{"formula": "TiZr2HfO8", "sg": "C2/m", "xc": "HSE", "lattice constant a [Å]": 9.529, "lattice parameter b [Å]": 6.343, "lattice constant c [Å]": 4.792}
{"formula": "AgAu2Pd6", "sg": "C2/m", "xc": "r²SCAN", "lattice constant a [Å]": 8.948, "lattice parameter b [Å]": 3.935, "lattice constant c [Å]": 8.462}
{"formula": "AlBa", "sg": "R-3m", "case": "Ga_Al defect, 1 out of 14", "xc": "r²SCAN", "lattice constant a [Å]": 4.565, "lattice constant c [Å]": 28.02, "average distance from the dopant site to its 3 nearest neighbors [Å]": 2.601, "volume change per atom [%]": -0.670}
{"formula": "Hf2Zr2Al3", "sg": "Cmmm", "xc": "r²SCAN", "lattice constant a [Å]": 5.383, "lattice parameter b [Å]": 9.324, "lattice constant c [Å]": 5.421}
{"formula": "Ga3Fe", "sg": "P42/mnm", "case": "Cu_Fe defect, 1 out of 8", "xc": "r²SCAN", "remark": "doubtful", "lattice constant a [Å]": 6.218, "lattice constant c [Å]": 6.507, "average distance from the dopant site to its 9 nearest neighbors [Å]": 2.520, "volume change per atom [%]": 1.254}
{"formula": "CuPd4", "sg": "I4/mmm", "xc": "r²SCAN", "lattice constant a [Å]": 2.735, "lattice constant c [Å]": 19.07, "ρ [g/cc]": 11.39, "⟨d_NN⟩ [Å]": 2.662, "minimum distance between any two atoms [Å]": 2.613}
{"formula": "Al6P5Sb", "sg": "C2", "xc": "HSE", "lattice constant a [Å]": 12.48, "lattice parameter b [Å]": 5.582, "lattice constant c [Å]": 7.907, "ρ [g/cc]": 2.786, "⟨d_NN⟩ [Å]": 2.392, "cell angle beta (conventional cell) [degrees]": 108.4}
{"formula": "AlCrF6", "sg": "P-31c", "case": "Hg_Al defect, 1 out of 6", "xc": "r²SCAN", "lattice constant a [Å]": 4.783, "lattice constant c [Å]": 8.867, "average distance from the dopant site to its 6 nearest neighbors [Å]": 2.188, "volume change per atom [%]": 4.096}
{"formula": "Ga8RuZr2", "sg": "P4/mmm", "xc": "r²SCAN", "lattice constant a [Å]": 4.154, "lattice constant c [Å]": 10.81}
{"formula": "Fe2ThSi2", "sg": "I4/mmm", "expt.": "a = 4.038, c = 9.82 Å (diffraction)", "xc": "GGA-PBEsol", "lattice constant a [Å]": 4.001, "lattice constant c [Å]": 9.514}
{"formula": "La2YLuO6", "sg": "P21/c", "case": "S substituting for O (site 2 of 3), 8.33% S", "xc": "HSE", "lattice constant a [Å]": 5.966, "lattice parameter b [Å]": 6.197, "lattice constant c [Å]": 10.39, "average distance from the dopant site to its 3 nearest neighbors [Å]": 2.640, "volume change per atom [%]": 5.519}
{"formula": "CsAsF4", "sg": "C2", "xc": "r²SCAN", "lattice constant a [Å]": 8.366, "lattice parameter b [Å]": 4.933, "lattice constant c [Å]": 6.758, "ρ [g/cc]": 3.732, "⟨d_NN⟩ [Å]": 2.029, "mean interatomic distance between cesium and its 10 nearest neighbouring atoms [Å]": 3.211}
{"formula": "AlCoU", "sg": "P-62m", "case": "Ga_Al defect, 1 out of 9", "xc": "GGA-PBEsol", "lattice constant a [Å]": 6.437, "lattice constant c [Å]": 3.982, "average distance from the dopant site to its 12 nearest neighbors [Å]": 2.801, "volume change per atom [%]": -0.159}
{"formula": "ZnCu3Pt", "sg": "C2/m", "xc": "r²SCAN", "lattice constant a [Å]": 8.227, "lattice parameter b [Å]": 3.730, "lattice constant c [Å]": 8.307, "ρ [g/cc]": 11.76, "⟨d_NN⟩ [Å]": 2.563, "cell angle beta (conventional cell) [degrees]": 90.21}
{"formula": "ZrTiN", "sg": "C2/m", "xc": "r²SCAN", "lattice constant a [Å]": 11.34, "lattice parameter b [Å]": 3.148, "lattice constant c [Å]": 5.417}
{"formula": "In3SeF7", "case": "O_F defect (site 1 of 3) in a sheet, 1 out of 21", "xc": "r²SCAN", "lattice constant a [Å]": 6.782, "vertical height h between the lowest and highest atoms [Å]": 2.993, "average distance from the dopant site to its 3 nearest neighbors [Å]": 2.098, "change in the in-plane area per atom [%]": -1.946}
{"formula": "ZrMo3S7Te", "sg": "P3m1", "xc": "r2SCAN+D3(BJ)", "lattice constant a [Å]": 3.308, "lattice constant c [Å]": 25.00}
{"formula": "CoRuSrO6", "sg": "P312", "xc": "r²SCAN", "lattice constant a [Å]": 5.030, "lattice constant c [Å]": 5.298}
{"formula": "IrRu", "sg": "I41/amd", "case": "Au_Ir defect, 1 out of 16", "xc": "r²SCAN", "lattice constant a [Å]": 3.826, "lattice constant c [Å]": 7.654, "average distance from the dopant site to its 12 nearest neighbors [Å]": 2.746, "volume change per atom [%]": 0.616}
{"formula": "Al2NaKGe2", "sg": "P4mm", "case": "Si_Ge defect (site 2 of 2), dopant: Si, 25%", "xc": "r²SCAN", "lattice constant a [Å]": 4.192, "lattice constant c [Å]": 8.074, "average distance from the dopant site to its 4 nearest neighbors [Å]": 2.556, "volume change per atom [%]": -0.529}
{"formula": "SnGe3Te4", "sg": "R3m", "case": "Bi_Sn defect, 1 out of 4", "xc": "r²SCAN", "lattice constant a [Å]": 8.487, "lattice constant c [Å]": 11.54, "average distance from the dopant site to its 6 nearest neighbors [Å]": 3.151, "volume change per atom [%]": 0.858}
{"formula": "ScAs3S6", "sg": "P21/m", "case": "O_S defect (site 2 of 6), 1 out of 24", "xc": "r2SCAN+D3(BJ)", "lattice constant a [Å]": 10.87, "lattice parameter b [Å]": 3.507, "lattice constant c [Å]": 11.36, "average distance from the dopant site to its 2 nearest neighbors [Å]": 1.882, "volume change per atom [%]": -0.427}
{"formula": "PbRhCe", "sg": "P-62m", "expt.": "a = 7.671, c = 4.027 Å", "xc": "GGA-PBEsol", "lattice constant a [Å]": 7.540, "lattice constant c [Å]": 4.011, "ρ [g/cc]": 11.36, "⟨d_NN⟩ [Å]": 2.884, "minimum distance between any two atoms [Å]": 2.793}
{"formula": "CuBi3SiSe7", "sg": "P63", "xc": "r²SCAN", "lattice constant a [Å]": 10.92, "lattice constant c [Å]": 6.144, "ρ [g/cc]": 6.650, "⟨d_NN⟩ [Å]": 2.446, "mean interatomic distance between silicon and its 4 nearest neighbouring atoms [Å]": 2.285}
{"formula": "AlCuCo", "sg": "F-43m", "case": "Ni_Cu defect, 1 out of 16", "xc": "r²SCAN", "lattice constant a [Å]": 5.579, "average distance from the dopant site to its 8 nearest neighbors [Å]": 2.393, "volume change per atom [%]": 5.524}
{"formula": "TaNb3W3Mo", "sg": "R3m", "case": "V substituting for Ta, 1 in 4", "xc": "r²SCAN", "lattice constant a [Å]": 4.542, "lattice constant c [Å]": 22.34, "average distance from the dopant site to its 14 nearest neighbors [Å]": 2.955, "volume change per atom [%]": -0.790}
{"formula": "Ag3Zr3S8", "sg": "R-3m", "case": "Hf_Zr defect, 1 out of 6", "xc": "r²SCAN", "lattice constant a [Å]": 7.589, "lattice constant c [Å]": 18.84, "average distance from the dopant site to its 6 nearest neighbors [Å]": 2.551, "volume change per atom [%]": -0.157}
{"formula": "Hf5Si3", "sg": "P-31m", "case": "Sr_Hf defect (15-fold site), 1 out of 30", "xc": "r²SCAN", "lattice constant a [Å]": 7.887, "lattice constant c [Å]": 5.524, "average distance from the dopant site to its 15 nearest neighbors [Å]": 3.286, "volume change per atom [%]": 1.631}
{"formula": "MoWV6", "sg": "Amm2", "case": "Ta_Mo defect, 1 out of 4", "xc": "r²SCAN", "lattice constant a [Å]": 4.321, "lattice parameter b [Å]": 6.066, "lattice constant c [Å]": 8.504, "average distance from the dopant site to its 8 nearest neighbors [Å]": 2.673, "volume change per atom [%]": 0.648}
{"formula": "Ga5Ba6N", "sg": "R-3c", "expt.": "a = 7.905, c = 41.965 Å (trigonal)", "xc": "r²SCAN", "lattice constant a [Å]": 7.902, "lattice constant c [Å]": 41.96}
{"formula": "RhTaBaO6", "sg": "P312", "case": "Cl_O defect, dopant: Cl, 5.56%", "xc": "r²SCAN", "lattice constant a [Å]": 5.314, "lattice constant c [Å]": 5.813, "average distance from the dopant site to its 2 nearest neighbors [Å]": 2.539, "volume change per atom [%]": 2.882}
{"formula": "Ni3W", "sg": "Pm-3n", "xc": "r²SCAN", "lattice constant a [Å]": 4.549}